When Ba6ZrO8 [Fm-3m, no. 225] is calculated with r2SCANh, the theoretical band gap E_g is 3.74 eV.
When CrCo [P-6m2, no. 187] is calculated with mBEEF, the theoretical band gap E_g is 0.00 eV.
We ran DFT-HSE06 on MnFeHfGa2 [I-4m2, no. 119] (in the MnFeHfSi2 lattice) (remark: doubtful: it relaxed to a cell whose proportions differ from the given one's by over 8%) and found that its theoretical band gap E_g is 0.00 eV.
We ran DFT-r2SCAN on ordered Ir2Si0.5Ge0.5 [Pmn21, no. 31] ([100], [001] shear strain component = +5.4%) and found that its theoretical band gap E_g is 0.00 eV.
When Cu3N [Pm-3m, no. 221] (under biaxial strain of -0.8% in the (110) plane) is calculated with LC-ωPBE, the theoretical band gap E_g is 4.80 eV. Experimentally, unstrained Cu3N (Pm-3m) has a band gap of 1.75 eV.
When CaRuO4 [I41/amd, no. 141] is calculated with DFT-HSE06, the theoretical band gap E_g is 2.45 eV.
When NiAs-type AlP (under biaxial strain of -2.25% in the (11-20) plane) is calculated with DFT-r2SCAN, the theoretical band gap E_g is 0.00 eV. When unstrained AlP (F-43m) is measured, the band gap is 2.45 eV (300 K, indirect absorption edge).
We ran DFT-r2SCAN on HfTi2C2 [P3m1, no. 156] (at a pressure of 10 GPa) and found that its theoretical band gap E_g is 0.00 eV.